Computed values

| Compound | Space group | System | Functional | Remark | Result | measured |
|---|---|---|---|---|---|---|
| Zr3VO | Cmcm | spins ferromagnetic | HSE06 | - | net magnetization 0.5 Bohr magnetons per atom | - |
| BaSr3Pd | I4mm | - | HSE06 | - | formation enthalpy -0.3 eV/atom | - |
| Zr3SiO8 | I-42m | - | MACE-MPA-0 (machine-learned potential) | - | formation enthalpy -3.3 eV/atom | - |
| intermetallic InScPt2Ga2 | P-3m1, No. 164 | - | HSE06 | - | mean density of states in a window of roughly ±0.2 eV centred on E_F 0.326 states/eV per atom | - |
| Sn2VS4Te2 | Cm | - | LDA | doubtful: it includes the strain energy of another functional's geometry | formation enthalpy -0.4 eV/atom | - |
| intermetallic V4CrMn | P4/mmm, No. 123 | - | PET-OMat-S (machine-learned potential) | - | B_0 204 GPa | - |
| intermetallic Sc5Ag4Sn | P4/mmm, No. 123 | in the Sc5Ag4Al lattice | PET-OMat-S (machine-learned potential) | - | B_0 88 GPa | - |
| Lu2SeO5 | Aem2, No. 39 | in the Bi2SeO5 lattice | r2SCAN+rVV10 | doubtful | hole effective mass (harmonic mean over directions) 2.745 mₑ | - |
| silicon monoselenide | Fm-3m, No. 225 | - | r2SCAN+rVV10 | - | atomic volume 20 A^3/atom | - |
| intermetallic NiPd2Sn4 | Cm, No. 8 | (010) biaxial strain, ε = -1.5% | r²SCAN | - | computed E_gap 0.0 eV | - |
| layered perovskite SRO214 | - | - | PBEsol | - | atomic volume 13 A^3/atom | volume = 13.56 Å³/atom (diffraction) |
| Ag2InGaO4 (silver indium gallium oxide) | P-3m1, No. 164 | - | SevenNet-0 (machine-learned potential) | - | formation enthalpy -1.1 eV/atom | - |